With r2SCAN+U, we obtain for Sr8Ti7O20(O2)2 (Aea2) a shear modulus G of 79 GPa and a Young's modulus of 200 GPa.

With r2SCAN meta-GGA, we obtain for the (013) surface of WNiPt (Pnma) (no spin) an E_vac − E_F of 5.13 eV.

Calculations on the Co2PtGe4As2(210) surface (P2_1/c) with r2SCAN meta-GGA yield a surface energy γ of 1.21 J m⁻².

Calculations on thulium niobium molybdenum sulfide (TmNb3MoS8) (P6_3/mmc) with r2SCAN meta-GGA yield a mean atomic volume of 19.5 Å3/atom.

With HSE06 hybrid DFT, we obtain for Bi2MnSe4 (manganese bismuth selenide) (C2/m) a calculated electronic band gap of 1.46 eV.

With HSEsol, we obtain for SrCN2 (strontium cyanamide) (I4/mcm) a calculated electronic band gap of 4.19 eV.

With r2SCAN+rVV10, we obtain for barium silver sulfide (Ba6AgS5) (C2/m) a total magnetic moment per atom of 0.00 Bohr magnetons per atom.

Calculations on seifertite (silica) with HSE06 hybrid DFT yield a calculated minimum direct band gap of 7.85 eV. Experiment gives SiO2 (P42/mnm) an optical gap of 8.75 eV (single crystal, 290 K, optical absorption threshold).

Calculations on HfNi4Cd intermetallic (F-43m) with r2SCAN meta-GGA yield a shear modulus G of 84 GPa and a Young's modulus of 219 GPa.

With the study of a defect (r2SCAN, against HSE06's band edges), we obtain for Cl at an interstitial site in andalusite (Al2SiO5) a formation energy of interstitial Cl at mid-gap, referenced to elemental Cl of 0.27 eV.

Calculations on BaY2O4 (barium yttrium oxide) (P2/m) with r2SCAN meta-GGA yield a mean atomic volume of 18.3 Å3/atom.

Calculations on wurtz-stannite Ag2CdSiS4 with HSE06 hybrid DFT yield a calculated electronic band gap of 2.21 eV. As measured, it has a band gap of 2.56 eV (powder, diffuse reflectance).